Calculated properties

RuPtGa2 [Fm-3m]
functional: CHGNet 0.3.0 (machine-learned potential)
atomic volume: 15 Å3/atom

Br2CdClK [P2_1/m, no. 11]
functional: r2SCAN+D3(BJ)-ATM
atomic volume: 30 Å3/atom

In3Mg [Fmmm, no. 69]
functional: TM
atomic volume: 24 Å3/atom

Ag2Au3Cd3 [C2/m, no. 12]
functional: DFT (r2SCAN)
remark: doubtful: two programs disagree under PBEsol
atomic volume: 18 Å3/atom

Cu2Ir3La [P6/mmm, no. 191]
functional: DFT (PBEsol)
atomic volume: 16 Å3/atom

CuSiSr [I4_1md, no. 109]
functional: PET-MAD-S 1.6 (machine-learned potential)
atomic volume: 22 Å3/atom

NbTaW4 [Cmm2, no. 35]
functional: DFT (PBEsol)
atomic volume: 16 Å3/atom

CuRh2Sc [P4/mmm, no. 123]
functional: DFT (PBEsol)
atomic volume: 14 Å3/atom

CoFeS2 [P-4m2, no. 115]
functional: r2SCAN+rVV10
atomic volume: 16 Å3/atom

MgTi2O4 [Fd-3m], +3% biaxial strain in the (110) plane
functional: DFT (LDA)
atomic volume: 11 Å3/atom

Cl6HgPdTl2 [C2/m, no. 12]
functional: DFT (PBEsol)
atomic volume: 28 Å3/atom

InMgZn [P-62m, no. 189]
functional: hybrid DFT (HSE06)
atomic volume: 20 Å3/atom

chalcopyrite-type zinc germanium phosphide, -1% isotropic strain within the (001) plane
functional: DFT (r2SCAN)
atomic volume: 20 Å3/atom
measured: unstrained ZnGeP2 (I-42d): volume 20.05 Å³/atom (diffraction)

B2NP [Pmc2_1, no. 26], -1.2% isotropic strain within the (100) plane
functional: PET-OMAD-S (machine-learned potential)
atomic volume: 8 Å3/atom

La6As2SbBi3 [C2/m], at 6 GPa
functional: hybrid DFT (HSE06)
atomic volume: 31 Å3/atom

TaRu5 [P-62m]
functional: DFT (PBEsol)
atomic volume: 14 Å3/atom